Calculated properties

Compound & Space group & System & Theory & Remark & Result & lab value \\
\hline
rhombohedral Ni3TeO6 & R3 & Cl substitutional on O (ClO) (site 2 of 2), 1 out of 24 & PBEsol & not the ground state & a 5.148 Å; cell length c 13.83 Å; avg. dopant–NN distance (4 neighbors) 2.280 Å; change in average atomic volume 3.164 % & - \\
hP12-WB2 & P6_3/mmc & C substitutional on B (CB) (site 3 of 3), 1 out of 32 & r2SCAN & - & a 3.003 Å; cell length c 14.03 Å; avg. dopant–NN distance (3 neighbors) 1.704 Å; change in average atomic volume -0.247 % & - \\
MoN & P63/mmc & S substituting for N, 1 in 16 & PBEsol & - & a 2.859 Å; cell length c 11.41 Å; avg. dopant–NN distance (6 neighbors) 2.293 Å; change in average atomic volume 2.785 % & - \\
rhombohedral NaBiS2 & R-3m & - & PBEsol & - & a 4.013 Å; cell length c 20.16 Å; ρ_calc 5.246 g/cm^3; average nearest-neighbour interatomic distance 2.841 Å; shortest interatomic distance 2.819 Å & - \\
TaMoC2 & P-6m2 & - & LDA & - & a 2.941 Å; cell length c 5.654 Å; ρ_calc 11.80 g/cm^3; average nearest-neighbour interatomic distance 2.191 Å; shortest interatomic distance 2.172 Å & - \\
orthorhombic Mg2ZnO3 & Immm & - & PBE & - & a 3.029 Å; lattice parameter b 4.274 Å; cell length c 9.073 Å & - \\
trigonal ordered CdS0.75Se0.25 & P3m1 & - & PBE & - & a 4.241 Å; cell length c 13.83 Å; ρ_calc 4.816 g/cm^3; average nearest-neighbour interatomic distance 2.581 Å; shortest interatomic distance 2.567 Å & - \\
anatase-type ZrO2 & I4_1/amd & - & PBE & - & a 4.031 Å; cell length c 10.76 Å; ρ_calc 4.681 g/cm^3; average nearest-neighbour interatomic distance 2.083 Å; Zr–neighbour distance averaged over the 6 closest atoms 2.110 Å & ZrO2 (phase not stated): density 6.1 g/cm³ (structural zirconia ceramic) \\
trigonal MnNbBr6 & P-31m & S substitutional on Br (SBr), 16.7% S-doped & rev-vdW-DF2 & - & a 6.494 Å; cell length c 6.223 Å; avg. dopant–NN distance (2 neighbors) 2.337 Å; change in average atomic volume -1.197 % & - \\
monoclinic ordered Al0.75In0.25P0.25As0.75 & Pm & Pb substitutional on Al (PbAl) (next to 4 As), 1 out of 12 & PBEsol & - & a 6.713 Å; lattice parameter b 4.065 Å; cell length c 7.023 Å; avg. dopant–NN distance (4 neighbors) 2.740 Å; change in average atomic volume 2.455 % & - \\
C49 TiSi2 & Cmcm & - & PBE & - & a 3.547 Å; lattice parameter b 13.56 Å; cell length c 3.579 Å & TiSi2 (Cmcm): a = 3.55, b = 13.49, c = 3.55 Å (film, X-ray diffraction, on the paper's own axes) \\
tetragonal LiPt6Cd & P4/mmm & - & PBEsol & - & a 3.904 Å; cell length c 7.813 Å & - \\
Pt2CdZn & P4/mmm & - & r2SCAN & - & a 2.924 Å; cell length c 7.314 Å; ρ_calc 15.09 g/cm^3; average nearest-neighbour interatomic distance 2.701 Å; shortest interatomic distance 2.638 Å & a = 2.9, c = 7.24 Å (diffraction) \\
TiTaTe4 & P-3m1 & Mn substituting for Ti, 1 in 4 & rev-vdW-DF2 & - & a 3.703 Å; cell length c 13.40 Å; avg. dopant–NN distance (6 neighbors) 2.695 Å; change in average atomic volume -0.208 % & - \\
rhombohedral KNbO3 & R3m & - & PBE & - & a 5.735 Å; cell length c 7.060 Å; ρ_calc 4.459 g/cm^3; average nearest-neighbour interatomic distance 2.071 Å; Nb–neighbour distance averaged over the 3 closest atoms 1.893 Å & KNbO3 (Amm2): density 4.64 g/cm³ (298 K) \\
orthorhombic ordered Ge0.5Si0.5O2 & Cmmm & N substitutional on O (NO) (next to 2 Ge and 1 Si), 1 out of 16 & r2SCAN & - & a 6.073 Å; lattice parameter b 6.131 Å; cell length c 2.783 Å; avg. dopant–NN distance (3 neighbors) 1.861 Å; change in average atomic volume 0.998 % & - \\
orthorhombic CoNi3Si8 & Pmmm & Mn substitutional on Ni (MnNi) (site 1 of 2), 1 out of 6 & PBE & - & a 3.806 Å; lattice parameter b 5.433 Å; cell length c 7.626 Å; avg. dopant–NN distance (8 neighbors) 2.326 Å; change in average atomic volume -0.252 % & - \\
rhombohedral Zr2CN & R-3m & B substitutional on C (BC), 25% B-doped & PBE & - & a 3.308 Å; cell length c 16.21 Å; avg. dopant–NN distance (6 neighbors) 2.350 Å; change in average atomic volume 1.436 % & - \\
γ-InSe & - & Cl substitutional on Se (ClSe) (site 1 of 2), 1 out of 14 & PBE+D3(BJ) & - & a 4.060 Å; cell length c 24.85 Å; avg. dopant–NN distance (3 neighbors) 2.730 Å; change in average atomic volume 0.943 % & - \\
K2PtH4 & I4/mmm & Rb substituting for K, 1 in 8 & PBEsol & - & a 5.699 Å; cell length c 7.718 Å; avg. dopant–NN distance (8 neighbors) 2.887 Å; change in average atomic volume 1.879 % & - \\
rhombohedral ordered Sn0.25Si0.75C & R3m & (111) biaxial strain ε_∥ = -0.5%, ordered-cell indexing & PBEsol & - & a 6.364 Å; cell length c 7.846 Å & - \\
ScTaReZn & F-43m & - & PBEsol & - & a 6.390 Å & - \\
CaBiS2F & - & sheet & PBE & - & a 3.936 Å; average nearest-neighbour interatomic distance 2.527 Å; vertical distance between the top and bottom atoms 11.27 Å; Ca–neighbour distance averaged over the 4 closest atoms 2.380 Å & - \\
Si5CGe4 & I-4m2 & Ga substituting for Si (site 3 of 3), 20% Ga & PBE & - & a 3.733 Å; cell length c 27.95 Å; avg. dopant–NN distance (4 neighbors) 2.492 Å; change in average atomic volume 1.574 % & - \\